{"compound": "In₂STe₂", "space_group": "R3m, rhombohedral", "method": "PBE+D3(BJ)", "total density of states (TDOS) at EF [states/eV per atom]": 0.332}
{"compound": "Y2GaBN4", "space_group": "P3m1", "system": "at 3 GPa", "method": "SevenNet-0 (machine-learned potential)", "atomic volume [Å3/atom]": 13.7}
{"compound": "Zn₄SSeTe₂", "space_group": "Pm, monoclinic", "system": "external pressure of 1.5 GPa", "method": "GLLB-SC", "computed bandgap energy [eV]": 1.55}
{"compound": "tetragonal perovskite PbTiO₃", "method": "SCAN", "remark": "doubtful: it relaxed to a cell whose proportions differ from the given one's by over 8%", "atomic volume [Å3/atom]": 12.7, "measured": "volume = 12.66 Å³/atom (90 K, diffraction)"}
{"compound": "dyscrasite (Ag₃Sb)", "space_group": "Pmm2, orthorhombic", "method": "DFT (PBE)", "density of states N(E) averaged over approximately EF ± 0.2 eV [states/eV per atom]": 0.292, "mean Fermi velocity ⟨vF⟩ [10⁵ m/s]": 9.406}
{"compound": "Mg6SSe5", "space_group": "P3m1", "method": "DFT (PBE)", "computed bandgap energy [eV]": 2.63}
{"compound": "AlSb", "space_group": "Pa3̄, cubic", "method": "MACE-MPA-0 (machine-learned potential)", "bulk modulus B0 [GPa]": 49, "measured": "AlSb (zincblende, F-43m): bulk modulus = 58.2 GPa"}
{"compound": "MgAl₂HfO₆", "space_group": "R32, rhombohedral", "method": "MACE-MPA-0 (machine-learned potential)", "atomic volume [Å3/atom]": 9.6}
{"compound": "C", "system": "2D slab, uniaxially strained in-plane by -1%, normal to a shortest lattice vector", "method": "DFT (PBEsol)", "remark": "doubtful", "work function φ [eV]": 4.27}
{"compound": "Zn₅S₃SeTe", "space_group": "C222, orthorhombic", "method": "DFT (PBEsol)", "effective mass of electrons [m_e]": 0.13}
{"compound": "SnRuAs₂", "space_group": "R3m, rhombohedral", "method": "DFT (PBE)", "remark": "doubtful: it includes the strain energy of another functional's geometry", "heat of formation [eV per atom]": 0.14}
{"compound": "Ge₃S₂Se", "space_group": "Immm, orthorhombic", "method": "DFT (PBEsol)", "lowest optical phonon frequency at Γ (imaginary shown as negative) [cm⁻¹]": -96.70}
{"compound": "ZrPCl", "space_group": "P3m1, trigonal", "system": "ε_biax = -2.4% in the (0001) plane", "method": "PET-OMAD-S+D3(BJ) (machine-learned potential)", "atomic volume [Å3/atom]": 20.7}
{"compound": "orthorhombic CrB", "method": "r2SCAN meta-GGA", "atomic volume [Å3/atom]": 8.2, "measured": "volume = 8.50 Å³/atom (diffraction)"}
{"compound": "Al₄PAs₃", "space_group": "R3m, rhombohedral", "method": "PBE0", "computed minimum direct band gap [eV]": 3.559}
{"compound": "In5AlP6", "space_group": "P-4m2", "system": "at 3 GPa", "method": "DFT (PBEsol)", "unit cell dimension a [Å]": 4.057, "c [Å]": 17.16, "D_calc [g cm⁻³]": 4.626, "nearest-neighbor distance averaged over all atoms [Å]": 2.471, "shortest In nearest-neighbour distance [Å]": 2.504, "longest center-to-vertex distance in the In coordination polyhedron [Å]": 2.512}